Simulation summary

| Compound | Symmetry | Case | measured | Method | Remark | Result |
|---|---|---|---|---|---|---|
| V<sub>7</sub>Fe<sub>6</sub> | #166 | - | - | PET-OMat-S (machine-learned potential) | without LO-TO splitting | highest optical phonon frequency at Γ 381 cm^-1 |
| Ba2ZrSnO6 | P4/mmm | +1% biaxial strain in the (001) plane, other dimensions held | unstrained BaZr0.5Sn0.5O3 (alloy, Pm-3m): band gap 4.2 eV (UV-vis diffuse reflectance at room temperature) | HSE06@PBE | - | calculated minimum vertical band gap 4.101 eV |
| GeSi<sub>2</sub>O<sub>6</sub> | #21 | at the lattice parameters of SnSi<sub>2</sub>O<sub>6</sub> | - | mBJ | doubtful | harmonic mean of the directional hole effective masses 4.118 mₑ |
| W<sub>3</sub>MoSe<sub>8</sub> | #25 | - | - | PBE+D3(BJ) | - | first-shell W bond distance (max.) 2.536 Å |
| Sr<sub>4</sub>Ir<sub>3</sub>CrO<sub>12</sub> | #2 | - | - | PBE+U | - | magnetic moment per atom 0.13 Bohr magnetons per atom |
| HfZrN2 | Pmma | - | - | DFT (PBEsol) | - | V/N 11.6 Å³/atom |
| WMoO6 | Pmc21 | - | - | rVV10 | - | unit-cell parameter a 3.746 Å; cell parameter along the b axis 3.875 Å; lattice constant c 14.19 Å; ρ<sub>calc</sub> 6.060 g cm⁻³; mean nearest-neighbour (NN) spacing 1.791 Å; shortest Mo–X distance (X in the first shell) 1.686 Å |
| In<sub>2</sub>Ga<sub>2</sub>SSe<sub>3</sub> | #156 | - | - | GW (G0W0@PBEsol) | - | calculated minimum vertical band gap 0.984 eV |
| Rb<sub>4</sub>PtPdF<sub>12</sub> | #166 | under an applied pressure of 6 GPa | - | PW91 | - | effective mass of electrons 3.27 mₑ |
| zirconium(IV) sulfide | - | freestanding sheet, at the lattice parameters of SnS<sub>2</sub> | - | HSE06 hybrid DFT | - | E<sub>vac</sub> − E<sub>CBM</sub> 4.99 eV |
| AgAuHgSiTe<sub>4</sub> | #82 | - | - | DFT-LDA | - | unit-cell parameter a 6.242 Å; lattice constant c 12.19 Å; ρ<sub>calc</sub> 7.298 g cm⁻³; mean nearest-neighbour (NN) spacing 2.617 Å |
| Ru<sub>11</sub>Pt | #25 | +1.5% [100] uniaxial strain | - | DFT (PBE) | - | electronic DOS in a window of about ±0.4 eV centered on the Fermi energy 0.918 states/eV per atom; ΔE vs. the undeformed cell 3.990 meV per atom; uniaxial stress (tension positive) 6.270 GPa |
| Zn<sub>6</sub>SeS<sub>2</sub>Te<sub>3</sub> | #157 | under biaxial strain of -0.8% in the (0001) plane | - | Stillinger-Weber (force field) | - | V/N 24.5 Å³/atom |
| CuCrO2 | C2/m | - | - | DFT (PBEsol) | - | shortest Cu–X distance (X in the first shell) 1.839 Å; first-shell Cu bond distance (max.) 1.839 Å |
| Au<sub>4</sub>N<sub>3</sub>Br<sub>2</sub>Cl | #5 | - | - | rev-vdW-DF2 | doubtful | electronic DOS in a window of about ±0.2 eV centered on the Fermi energy 0.222 states/eV per atom |
| Na<sub>4</sub>V<sub>2</sub>O<sub>7</sub> | #12 | - | - | PBE+U | - | unit-cell parameter a 9.884 Å; cell parameter along the b axis 5.883 Å; lattice constant c 6.741 Å; conventional unit cell angle β 97.30 deg |
| scandium mononitride | #194 | - | ScN (Fm-3m): volume 10.94 Å³/atom (diffraction) | DFT (PBEsol) | - | V/N 11.6 Å³/atom |
| chromium dibromide | #136 | - | CrBr2 (monoclinic, C2/m): formation enthalpy -302.1 kJ/mol (298 K) | DFT-LDA | doubtful: it includes the strain energy of another functional's geometry | E<sub>form</sub> -0.72 eV/atom |
| tetragonal tungstic oxide | #129 | - | WO3 (P21/c): band gap 2.7 eV (indirect) | DFT-LDA | - | calculated bandgap 0.50 eV |
| GaAl<sub>2</sub>Sb<sub>3</sub> | #9 | - | - | HSE06 hybrid DFT | - | calculated bandgap 1.63 eV |
| cubic potassium hexachlorostannate(IV) | #225 | -1% [111] uniaxial strain | unstrained K2SnCl6 (Fm-3m): volume 27.64 Å³/atom (diffraction) | PET-OMat-S (machine-learned potential) | - | V/N 29.8 Å³/atom |
| lithium indium oxide | #141 | under biaxial strain of +1.2% in the (001) plane | - | DFT-LDA | - | V/N 10.8 Å³/atom |
| Pt2NiCu3 | P-3m1 | +2% biaxial strain in the (0001) plane | - | DFT (PBE) | - | magnetic moment per atom 0.16 Bohr magnetons per atom |
| rock-salt TiN | Fm-3m | +0.75% biaxial strain in the (001) plane | - | MEAM (force field) | without LO-TO splitting | highest optical phonon frequency at Γ 480 cm^-1 |
| HfIr2NiSi4 | Pm | -0.8% biaxial strain in the (010) plane | - | MS2 | - | electronic DOS in a window of about ±0.2 eV centered on the Fermi energy 0.496 states/eV per atom |
| AlVC2 | P3m1 | - | - | PET-OMat-S (machine-learned potential) | - | E<sub>form</sub> 0.14 eV/atom |
| Mg<sub>4</sub>Se<sub>3</sub>Te | #156 | - | - | DFT (PBEsol) | without LO-TO splitting | highest optical phonon frequency at Γ 316 cm^-1 |
| rock-salt zirconium monocarbide | #225 | - | volume 12.98 Å³/atom (298 K, diffraction) | DFT (PBEsol) | - | V/N 12.7 Å³/atom |
| GaAlAs2 | P-4m2 | on the lattice of GaAlP2 | - | DFT (PBE) | - | mean nearest-neighbour (NN) spacing 2.383 Å; mean bond length between the As site and its 4 nearest neighbours 2.384 Å |
| TiVO<sub>4</sub> | #65 | under biaxial strain of -2.4% in the (100) plane | - | r2SCAN meta-GGA | - | electronic DOS in a window of about ±0.2 eV centered on the Fermi energy 0.411 states/eV per atom; DOS spin polarization near E<sub>F</sub> 100 %; largest atomic spin magnetic moment 0.999 μB |
| LuZrPtAu3 | Cm | at 8 GPa | - | r2SCAN meta-GGA | - | DOS at E<sub>F</sub> 0.328 states/eV per atom |
| Y<sub>3</sub>ScCu<sub>4</sub> | #229 | under biaxial strain of +1.5% in the (001) plane | - | r2SCAN meta-GGA | - | electronic DOS in a window of about ±0.2 eV centered on the Fermi energy 0.604 states/eV per atom; ΔE vs. the undeformed cell 3.028 meV per atom; average in-plane stress (tensile positive) 1.735 GPa |